Compound	Symmetry	Case	Theory	Remark	Result	lab value
rhombohedral NbS₂	R3m, rhombohedral	at 8 gigapascals	PBE+D3(BJ)	-	density of states within about 0.2 eV of the Fermi level 0.791 states/eV per atom; mean Fermi velocity 2.816 10⁵ m/s; enthalpy relative to the trigonal prismatic (2H) structure -15.87 meV/atom	-
tetragonal PbCaNb₂O₆	P4/mmm, tetragonal	-	PBE	-	density of states within about 0.2 eV of the Fermi level 0.334 states/eV per atom	-
monoclinic InGaSb₂	Cm, monoclinic	-	r²SCAN	-	density of states within about 0.2 eV of the Fermi level 0.382 states/eV per atom	-
monoclinic LuScSi₂O₇	C2, monoclinic	-	r²SCAN	-	mean electron mass 2.13 electron masses	-
orthorhombic Cu₃PS₄	Pmn2₁, orthorhombic	-	PBEsol	doubtful	static permittivity 11.4	-
A-site-ordered perovskite CaCu₃Cr₄O₁₂	-	-	r²SCAN	-	largest spin moment on one atom 2.570 μB	-
orthorhombic SiGe	Imm2, orthorhombic	constrained to the SiSn lattice	MACE-MPA-0 (machine-learned potential)	-	bulk modulus 27 GPa	-
Hf2Ag	Cmmm	-	MS2	-	density of states within about 0.4 eV of the Fermi level 1.190 states/eV per atom	-
monoclinic SnGeSe₄	P2/m, monoclinic	+1.5% biaxial strain parallel to (100)	PBE+D3(BJ)	-	longest distance from Ge to its first shell of neighbours 2.625 Å; strain normal to the (100) plane -2.564 %	-
tetragonal SrSnBr₄	P4/nmm, tetragonal	at 3 gigapascals	optB88-vdW	-	mean electron mass 0.47 electron masses	-
LaGe2TaO6	P4/mmm	-	PBEsol	-	energy of formation -1.58 eV per atom	-
hexagonal YN	P6̄m2, hexagonal	-	WC	-	volume 14.5 Å³ per atom	YN (Fm-3m): volume = 14.65 Å³/atom (diffraction)
tetragonal AgGa₂	P4/mmm, tetragonal	-	r²SCAN	-	theoretical band gap 0.00 eV	-
CsRbI2	P-3m1	-	GW (G₀W₀@PBE)	-	theoretical smallest direct gap 6.084 eV	-
rhombohedral InBNAs	R3m, rhombohedral	at 2 gigapascals	PBEsol	-	theoretical band gap 0.00 eV	-
tetragonal BaSr₂Hf₃O₉	P4/mmm, tetragonal	-	PBEsol	-	theoretical smallest direct gap 3.887 eV	-
monoclinic WMo₃S₅Se₃	Cm, monoclinic	-	PBE+D3(BJ)	-	theoretical band gap 0.74 eV	-
rutile (TiO₂)	-	-1.5% biaxial strain parallel to (001)	GFN1-xTB (tight binding)	-	volume 9.1 Å³ per atom	unstrained TiO2 (P42/mnm): volume = 10.39 Å³/atom (diffraction)
hexagonal Na₂Te	P6₃/mmc, hexagonal	at 0.5 gigapascals	r2SCAN+SOC	-	volume 27.1 Å³ per atom	Na2Te (Fm-3m) at ambient pressure: volume = 32.60 Å³/atom (diffraction)
orthorhombic ReFe₃Ge₈	C222, orthorhombic	-	LDA	-	density of states within about 0.4 eV of the Fermi level 0.576 states/eV per atom; spin polarisation near the Fermi level -21.53 %; largest spin moment on one atom 1.401 μB	-
rhombohedral ScAlO₃	R3, rhombohedral	R3 atomic arrangement with 50% mixed pairs	SevenNet-0 (machine-learned potential)	-	bulk modulus 195 GPa	ScAlO3 (Pnma): bulk modulus = 218 GPa (isothermal equation of state from diffraction to 5.2 GPa)
rhombohedral Ga₃B₂P₃Sb₂	R3m, rhombohedral	at 8 gigapascals	r²SCAN	doubtful: the k-mesh, or the interpolation on it, may be too coarse	density of states within about 0.2 eV of the Fermi level 0.103 states/eV per atom	-
orthorhombic Fe₂PtPdNi₄	Pmmm, orthorhombic	-	EAM (force field)	without LO-TO splitting	top optical phonon 294 cm⁻¹	-
Y4P2Te3	P-6m2	-	LDA	-	volume 28.4 Å³ per atom	-
monoclinic SnGeSi₄	Cm, monoclinic	-	r²SCAN	-	lattice constant a 11.13 Å; lattice constant b 3.983 Å; lattice constant c 13.26 Å; density 3.433 g/cm³; mean distance to the nearest neighbour 2.396 Å; β of the conventional cell 91.60 °	-
Ta7TiC8	Pmmm	+0.8% biaxial strain in the (001) plane	PBE	-	longest distance from C to its first shell of neighbours 2.253 Å; strain normal to the (001) plane -0.436 %	-
orthorhombic In₄P₃As	Amm2, orthorhombic	-	PBE+D3(BJ)	-	theoretical band gap 0.23 eV	-
monoclinic WMoS₂Se₂	Pm, monoclinic	-	r2SCAN+rVV10	-	theoretical smallest direct gap 1.255 eV	WMoS2Se2 (alloy, P63/mmc): optical gap = 1.74 eV (nanostructure, UV-Vis absorbance)
rhombohedral ScIn₂AlO₆	R3, rhombohedral	-	PBEsol	-	mean electron mass 0.32 electron masses	-
rhombohedral InGa₂Al₂Sb₅	R3m, rhombohedral	-	PET-MAD-S 1.6 (machine-learned potential)	-	volume 30.4 Å³ per atom	-
C3Si	P-4m2	-1% biaxial strain in the (001) plane	PBEsol	-	static permittivity 8.9	-
orthorhombic MgZnO₂	Pmma, orthorhombic	-	PBE+D3(BJ)	-	lowest optical phonon at the zone centre (negative if imaginary) 71.96 cm⁻¹; mean electronic relative permittivity 3.751	-